Calculated properties

At the r2SCAN level, alpha-SnS (Pnma) (+2% biaxial strain in the (100) plane) shows a mean atomic volume of 26.3 Å³/atom. Experimentally, unstrained SnS (Pnma) has a volume of 24.54 Å³/atom (diffraction).